Computed values

At the PBEsol level, Mn$_{6}$CN$_{2}$ in P$\bar{3}$1m, no. 162 shows an electronic density of states near the Fermi level (within about 0.2 eV) of 0.802 states/eV per atom, a spin polarisation in the vicinity of the Fermi level of 11.07 %, a maximum local spin moment of 1.828 Bohr magnetons, a magnetocrystalline anisotropy energy (MAE, easy axis positive) of 0.054 meV atom⁻¹, a magnetocrystalline anisotropy energy per unit volume (positive values favor an easy axis) of 0.929 MJ/m³ and an atomic orbital magnetic moment (most magnetic element) of 0.011 Bohr magnetons.

According to PBEsol, CoPt3 in Pm-3m (+1.5% uniaxial strain along [110]) (remark: doubtful) has an electronic density of states near the Fermi level (within about 0.2 eV) of 1.384 states/eV per atom, a mean Fermi velocity ⟨v$_{F}$⟩ of 3.307 10⁵ m/s, a spin polarisation in the vicinity of the Fermi level of -40.49 % and a strain energy E$_{s}$ of 2.794 meV atom⁻¹.

At the PBEsol level, TiFeNiZn in F$\bar{4}$3m, no. 216 shows an electronic density of states near the Fermi level (within about 0.2 eV) of 0.305 states/eV per atom, a mean Fermi velocity ⟨v$_{F}$⟩ of 2.810 10⁵ m/s, a Hill shear modulus of 85.65 GPa, a Young's modulus (Voigt–Reuss–Hill average) of 223.9 GPa, an elastic modulus C$_{11}$ of 271.4 GPa and an elastic modulus C$_{12}$ of 154.4 GPa.

According to LDA (VWN), GePt$_{2}$S$_{4}$Se$_{2}$ in P3m1, no. 156 has an electronic density of states near the Fermi level (within about 0.2 eV) of 0.182 states/eV per atom.

At the WC level, NbMnGa in I4mm, no. 107 (on the lattice of VMnGa) shows an electronic density of states near the Fermi level (within about 0.2 eV) of 0.967 states/eV per atom and a mean Fermi velocity ⟨v$_{F}$⟩ of 2.185 10⁵ m/s.

According to SCAN, MnNi2Al5 in I4/mmm has an electronic density of states near the Fermi level (within about 0.2 eV) of 0.252 states/eV per atom, a spin polarisation in the vicinity of the Fermi level of -4.05 % and a maximum local spin moment of 3.046 Bohr magnetons.

At the rev-vdW-DF2 level, NiAgAl$_{3}$ in Cm, no. 8 shows an electronic density of states near the Fermi level (within about 0.2 eV) of 0.305 states/eV per atom.

Experimentally, MnPtSn (F-43m) has an ordered moment of 3.52 μB (cubic half-Heusler, for Mn, 2 K, powder neutron diffraction). According to LDA, half-Heusler MnPtSn in F-43m has an electronic density of states near the Fermi level (within about 0.2 eV) of 0.655 states/eV per atom, a mean Fermi velocity ⟨v$_{F}$⟩ of 4.670 10⁵ m/s, a spin polarisation in the vicinity of the Fermi level of -18.18 % and a maximum local spin moment of 3.508 Bohr magnetons.

At the LDA level, TiAl3-type Pd$_{3}$In in I4/mmm, no. 139 (+1.5% uniaxial strain along [100]) shows an electronic density of states near the Fermi level (within about 0.2 eV) of 0.424 states/eV per atom and a mean Fermi velocity ⟨v$_{F}$⟩ of 6.101 10⁵ m/s.

According to PBEsol, CaFePdGe2 in I-4m2 (remark: not the ground state) has an electronic density of states near the Fermi level (within about 0.2 eV) of 0.782 states/eV per atom, a spin polarisation in the vicinity of the Fermi level of -16.26 %, an elastic modulus C$_{11}$ of 67.12 GPa, an elastic modulus C$_{12}$ of -37.34 GPa, an elastic modulus C$_{13}$ of 80.71 GPa and an elastic modulus C$_{33}$ of 153.1 GPa.

According to HSE03, Zr$_{2}$Te in P6$_{3}$/mmc, no. 194 (on the lattice of Ti2Te) has an electronic density of states near the Fermi level (within about 0.2 eV) of 0.288 states/eV per atom.

According to HSE06, Hf$_{3}$Sn in Pm$\bar{3}$n, no. 223 (on the lattice of Ta3Sn) has an electronic density of states near the Fermi level (within about 0.2 eV) of 0.808 states/eV per atom.

At the vdW-DF-C09 level, Hf$_{2}$Ni$_{3}$Si$_{4}$ in P$\bar{3}$m1, no. 164 shows an electronic density of states near the Fermi level (within about 0.2 eV) of 0.350 states/eV per atom.

In the lab, Fe3Ga (Fm-3m) shows an ordered moment of 2.18 μB (for Fe, 298 K, site D). According to HSE06, L12 Fe$_{3}$Ga in Pm$\bar{3}$m, no. 221 (spins parallel) has an electronic density of states near the Fermi level (within about 0.2 eV) of 0.374 states/eV per atom, a spin polarisation in the vicinity of the Fermi level of -20.37 % and a maximum local spin moment of 2.838 Bohr magnetons.

At the HSE06 level, Ti$_{3}$Co$_{4}$Cu in R$\bar{3}$m, no. 166 shows an electronic density of states near the Fermi level (within about 0.2 eV) of 0.366 states/eV per atom, a Hill shear modulus of 65.35 GPa, a Young's modulus (Voigt–Reuss–Hill average) of 177.2 GPa, an elastic modulus C$_{11}$ of 341.9 GPa, an elastic modulus C$_{12}$ of 154.4 GPa and an elastic modulus C$_{13}$ of 128.3 GPa.

At the r²SCAN level, Ru$_{3}$Ni$_{5}$ in Cmmm, no. 65 shows an electronic density of states near the Fermi level (within about 0.2 eV) of 1.478 states/eV per atom.